Simulation summary

## AgKC$_2$N$_2$ [R$\bar{3}$m]
HSE results
calculated smallest direct gap: 4.786 eV

## BiAgCs$_2$Cl$_6$ double perovskite [Fm$\bar{3}$m], under biaxial strain of -2.25% in the (001) plane
DFT-LDA results
calculated smallest direct gap: 2.562 eV

## N [P6$_3$/mmc]
rev-vdW-DF2 results
calculated smallest direct gap: 6.987 eV
experimental value: N2 (Pa-3): optical gap 8.5 eV (film, 6 K, VUV absorption)

## HfO [P-62m], -3% uniaxial strain along [11-20], other dimensions held
HSE12s+SOC results
calculated smallest direct gap: 0.475 eV

## GeSSe [P2]
HSE06+D3(BJ) results
calculated smallest direct gap: 0.965 eV

## C$_6$H$_3$Cl$_2$NO$_2$ [P2$_1$/m]
evGW0@r2SCAN results
calculated smallest direct gap: 5.833 eV

## C$_{20}$H$_{20}$S$_2$ [P$\bar{1}$], under 0.5 GPa
HSE06+D3 results
calculated smallest direct gap: 3.477 eV

## Ga7AlTe2Se6 [P3m1], -2% uniaxial strain along [1-100]
r2SCAN+D3(BJ) results
calculated smallest direct gap: 1.313 eV

## ZnTe [P6$_4$22], under biaxial strain of -3% in the (10$\bar{1}$0) plane
TASK results
calculated smallest direct gap: 1.445 eV
experimental value: unstrained ZnTe (cubic, F-43m): band gap 2.26 eV (300 K)

## AlInSbAs [P3m1]
GW (G0W0@HSE06) results
calculated smallest direct gap: 0.867 eV

## AlGa$_3$Se$_3$S [P3m1]
HSE06+D3(BJ) results
calculated smallest direct gap: 2.191 eV
median energy of the optical transitions: 6.024 eV

## Bi$_2$Sr$_2$O$_2$Se$_3$ [C2/m], under 2 GPa
AM05 results
calculated smallest direct gap: 1.279 eV

## Mg$_4$CaBaAs$_4$ [Cmme]
HSEsol results
calculated smallest direct gap: 1.225 eV

## MgHgZnS3 [P3m1]
GGA-PBEsol results
calculated smallest direct gap: 0.821 eV

## TiHfO$_4$ [P$\bar{4}$2$_1$m], under biaxial strain of -1.6% in the (001) plane
GGA-PBEsol results
calculated smallest direct gap: 2.449 eV

## AuLaO$_2$ [Pnnm], under biaxial strain of +0.5% in the (010) plane
HSE results
calculated smallest direct gap: 3.417 eV
energy relative to the unstrained cell: 0.298 meV/atom
mean in-plane stress, positive in tension: 0.765 GPa

## PbHgMg$_4$Se$_4$Te$_2$ [Cm], +3% biaxial strain in (010), no Poisson relaxation
GGA-PBEsol results
calculated smallest direct gap: 1.230 eV

## BaCrO4 [I41/a], -0.5% uniaxial strain along [100]
PBEsol+U results
calculated smallest direct gap: 2.734 eV
experimental value: unstrained BaCrO4 (Pnma): band gap 2.63 eV (powder, UV-visible diffuse reflectance)

## β-GaS
LC-ωPBE results
calculated smallest direct gap: 7.720 eV
experimental value: smallest direct gap 2.8 eV (298 K, approximate one-photon absorption edge)

## GaAlTe$_2$ [Cm], under biaxial strain of -3% in the (001) plane
r2SCAN+D3(BJ) results
calculated smallest direct gap: 1.822 eV

## GeF$_4$ [C2/c]
vdW-DF-cx results
calculated smallest direct gap: 5.240 eV

## BiCaCs [P4/nmm], under 3 GPa
DD-RSH-CAM results
calculated smallest direct gap: 2.365 eV

## NiSeBr [C2/m], same cell size and shape as PdSeBr
TPSSh results
calculated smallest direct gap: 1.647 eV

## Na2H16SO12 [P-1]
DD-RSH-CAM results
calculated smallest direct gap: 10.74 eV

## CsLuTe2 [P63/mmc]
GGA-PBEsol results
calculated smallest direct gap: 1.848 eV

## Li$_5$PS$_4$Cl$_2$ [Amm2], under uniaxial strain of -3% in the [010] direction
r²SCAN results
calculated smallest direct gap: 2.977 eV

## Ga$_2$AlIn$_5$PAs$_7$ [Pm], under biaxial strain of -1.5% in the (100) plane
evGW@r2SCAN results
calculated smallest direct gap: 0.895 eV

## InSiS3 [P-31m], +1% uniaxial strain along [1-100]
HSE06+D3 results
calculated smallest direct gap: 2.965 eV
energy relative to the unstrained cell: 0.705 meV/atom
uniaxial stress, positive in tension: 1.078 GPa

## C16H24Cl2N2O4 [P-1], -1% biaxial strain in the (001) plane
HSE06+D3 results
calculated smallest direct gap: 2.594 eV
energy relative to the unstrained cell: 0.066 meV/atom
mean in-plane stress, positive in tension: -0.223 GPa

## PdS$_2$O$_5$ [C2/c], under biaxial strain of -1.2% in the (010) plane
r2SCANh results
calculated smallest direct gap: 1.878 eV

## Ag3AsO4 [R3c], +1% uniaxial strain along [11-20]
CAM-B3LYP results
calculated smallest direct gap: 4.640 eV
experimental value: unstrained Ag3AsO4 (P-43n): band gap 1.6 eV (powder)

## Y$_2$La$_2$O$_4$I$_3$Br [I4mm], same cell size and shape as La$_2$Bi$_2$O$_4$I$_3$Br
DSH results
calculated smallest direct gap: 5.528 eV